First-principles data

Compound, Space group, System, Method, Remark, Result, measured
trigonal hafnium oxide HfO2, P3_221, -, PBEsol, doubtful; without LO-TO splitting, highest zone-center phonon 953 cm-1, HfO2 (P21/c): highest zone-centre phonon = 773 cm⁻¹ (Raman scattering)
tetragonal titanium iridium oxide TiIrO4, I-4m2, +1% [110] uniaxial strain, CHGNet 0.3.0 (machine-learned potential), -, volume 12.1 Å³/atom, -
trigonal gallium aluminum nitride Ga5AlN6, P3m1, -, PBE, -, calculated smallest direct gap 1.800 eV, -
rhombohedral ordered In0.8Ga0.2P0.4As0.6, R3m, +0.5% (11-20) biaxial strain, GFN1-xTB (tight binding), -, volume 26.4 Å³/atom, -
cubic YPdIn intermetallic, F-43m, -, PBEsol, -, density of states within about 0.2 eV of the Fermi level 1.434 states/eV per atom; mean Fermi velocity 2.661 10⁵ m/s, -
monoclinic Ti2FeSeS2, C2, -, r2SCAN, doubtful: it includes the strain energy of another functional's geometry, formation energy -1.02 eV/atom, -
marcasite RuP2, -, +1.5% (100) biaxial strain, CHGNet 0.3.0 (machine-learned potential), doubtful: it relaxed to a cell whose proportions differ from the given one's by over 8%, "energy relative to the unstrained cell 0.883 meV/atom; mean in-plane stress, positive in tension 0.654 GPa", -
PbZnTe2, P-4m2, -, PET-MAD-S 1.6+D3(BJ) (machine-learned potential), without LO-TO splitting, highest zone-center phonon 162 cm-1, -
MnP-type NiSi, Pnma, at 10 GPa, PBEsol, -, lowest optical phonon at the zone centre (negative if imaginary) 169.0 cm⁻¹, -
ScCu2InO4, P-3m1, +1% biaxial strain in the (0001) plane, PBEsol, -, lowest optical phonon at the zone centre (negative if imaginary) 42.92 cm⁻¹, -
tetragonal copper oxide CuO, P4_2/mmc, -, LDA, -, bulk modulus 189 GPa, -
6H-SiC, -, +2% (0001) biaxial strain, PBEsol, -, calculated band gap 1.79 eV, "unstrained SiC (6H, P63mc): band gap = 3.0 eV (300 K, indirect)"
wurtzite CdTe, P6_3mc, -, PBE, -, calculated band gap 0.62 eV, "CdTe (P63mc): band gap = 1.47 eV (film, UV-Vis absorption)"
Al3PAsSb, P3m1, -, LDA, -, elastic constant C13 36.08 GPa; elastic constant C33 142.6 GPa; elastic constant C44 34.83 GPa; Poisson's ratio (Hill average) 0.261; Vickers hardness (empirical estimate) 6.046 GPa; longitudinal speed of sound in a polycrystal 5.824 km/s, -
rhombohedral In2Ga2As3F3, R3, -, r2SCAN, -, density of states within about 0.2 eV of the Fermi level 0.183 states/eV per atom, -
hexagonal ZnCdAsCl, P-6m2, -, PW91, -, density of states within about 0.2 eV of the Fermi level 0.238 states/eV per atom; mean Fermi velocity 3.950 10⁵ m/s; elastic constant C11 46.71 GPa; elastic constant C12 59.77 GPa; elastic constant C13 22.71 GPa; elastic constant C33 106.5 GPa, -